Calculated properties

| Crystal | Space group | Case | Method | Result | experimental value |
|---|---|---|---|---|---|
| orthorhombic yttrium orthochromite | - | spin-paired calculation | GGA-PBE | volume 10.8 Å³ per atom | - |
| NaMgF3 (sodium magnesium trifluoride) | Cmcm, #63 | input structure: Cmcm, No. 63 | GGA-PBEsol | Voigt–Reuss–Hill shear modulus 33.31 GPa; VRH-averaged elastic modulus E 85.29 GPa; relative energy vs. the Pnma polymorph 28.61 meV per atom; Poisson's ratio (Hill) 0.280; longitudinal wave velocity of the polycrystalline aggregate 5.917 km s⁻¹ | NaMgF3 (orthorhombic perovskite): shear modulus = 46.7 GPa (298 K, isotropic average) |
| CaAu2O4 | I41/a, #88 | cell parameters taken from SrAu2O4 | r²SCAN | computed bandgap 1.85 eV | - |
| body-centered tetragonal indium metal | - | - | rSCAN | volume 26.3 Å³ per atom | volume = 26.02 Å³/atom (diffraction) |